We ran r2SCAN+rVV10, quasi-harmonic to first order on Bi₂Sb₂Te₃ (space group R3̄m, no. 166) and found that its r2SCAN average linear TEC in the range 300–1000 K is 15.2 10⁻⁶/K, its αV BT (300 K, r²SCAN) is 1.51 MPa/K, its thermodynamic Gruneisen parameter γth at room temperature from the r2SCAN meta-GGA is 1.23 and its mean linear thermal expansivity at room temperature calculated with r2SCAN including London dispersion is 15.13 10⁻⁶/K.

When AlAs is calculated with r2SCAN+rVV10, quasi-harmonic to first order, the r2SCAN average linear TEC in the range 300–1000 K is 5.0 10⁻⁶/K, the αV BT (300 K, r²SCAN) is 0.97 MPa/K, the thermodynamic Gruneisen parameter γth at room temperature from the r2SCAN meta-GGA is 0.61 and the mean linear thermal expansion coefficient at room temperature from r2SCAN is 4.2 10⁻⁶/K. Measurements on it find a Grüneisen parameter of 0.66 (high-temperature value, thermal expansion) and a linear thermal expansion coefficient of 4.28 10⁻⁶/K (300 K, handbook value).

We ran r2SCAN+rVV10, quasi-harmonic to first order on sulvanite NbCu₃Te₄ and found that its r2SCAN average linear TEC in the range 300–1000 K is 12.7 10⁻⁶/K, its αV BT (300 K, r²SCAN) is 1.39 MPa/K, its thermodynamic Gruneisen parameter γth at room temperature from the r2SCAN meta-GGA is 0.90 and its mean linear thermal expansion coefficient at room temperature from r2SCAN is 12.3 10⁻⁶/K.

When Ta₃Te₄Se₂ (space group C2/m, no. 12) is calculated with r2SCAN+rVV10, quasi-harmonic to first order, the r2SCAN average linear TEC in the range 300–1000 K is 17.4 10⁻⁶/K, the αV BT (300 K, r²SCAN) is 1.52 MPa/K, the thermodynamic Gruneisen parameter γth at room temperature from the r2SCAN meta-GGA is 0.96 and the mean linear thermal expansion coefficient at room temperature from r2SCAN is 16.8 10⁻⁶/K.

We ran r2SCAN+rVV10, quasi-harmonic to first order on stannite ZnCu₂SiTe₄ (space group I4̄2m, no. 121) and found that its r2SCAN average linear TEC in the range 300–1000 K is 9.8 10⁻⁶/K, its αV BT (300 K, r²SCAN) is 1.65 MPa/K, its thermodynamic Gruneisen parameter γth at room temperature from the r2SCAN meta-GGA is 1.10 and its mean linear thermal expansion coefficient at room temperature from r2SCAN is 9.3 10⁻⁶/K.

We ran r2SCAN+rVV10, quasi-harmonic to first order on VPO₄F (space group C2/c, no. 15) and found that its r2SCAN average linear TEC in the range 300–1000 K is 7.3 10⁻⁶/K, its αV BT (300 K, r²SCAN) is 1.10 MPa/K, its r2SCAN mean Grüneisen constant at room temperature including London dispersion is 0.455 and its mean linear thermal expansion coefficient at room temperature from r2SCAN is 5.8 10⁻⁶/K.